moganite (SiO2) (+1.6% biaxial strain in the (010) plane, other dimensions held) was studied in HSE06, where its calculated band gap equals 7.66 eV. Experiment gives unstrained SiO2 (quartz, P3121) a band gap of 9.0 eV (approximate).
Within HISS, FeSi2 (P6/mmm) is found to have a calculated band gap of 0.00 eV. Experiment gives FeSi2 (Cmce) a band gap of 0.87 eV (direct, optical absorption).
Al7GaP2As6 (Pm) was studied in HSE06, where its calculated band gap equals 2.09 eV.
Within LDA, C4H24F12N12Zr2 (P-1) (remark: doubtful: the cell may not be fully relaxed) is found to have a calculated band gap of 4.75 eV.
GeO2 (P2_1/c) was studied in DD-PBE0, where its calculated band gap equals 6.57 eV. When GeO2 (amorphous) is measured, the optical gap is 5.63 eV.
ZnGaInO4 (R3m) (+1.5% biaxial strain in the (10-10) plane) was studied in PBEsol, where its calculated band gap equals 1.02 eV. In the lab, unstrained ZnGaInO4 (phase not stated) shows a band gap of 3.4 eV.
Within HSE06, ZnCd5Se4Te2 (P3m1) is found to have a calculated band gap of 0.86 eV.
post-perovskite MgGeO3 (Cmcm) (+1% biaxial strain in the (100) plane) was studied in HSE06, where its calculated band gap equals 4.57 eV. When unstrained MgGeO3 (Pbca) is measured, the optical gap is 5.68 eV (polycrystal, 295 K, diffuse reflectance).
Within LDA, InAlB2N4 (P3m1) is found to have a calculated band gap of 0.76 eV.
Within PBEsol, Pd2CaSiP (I4mm) (+1% uniaxial strain along [100]) is found to have a calculated band gap of 0.00 eV.
Ga5In3Sb5As3 (Pmm2) (+1.5% biaxial strain in the (100) plane) was studied in PBEsol, where its calculated band gap equals 0.00 eV.
Within HSE06, Hf3Ga3Al2 (Pmmm) is found to have a calculated band gap of 0.00 eV.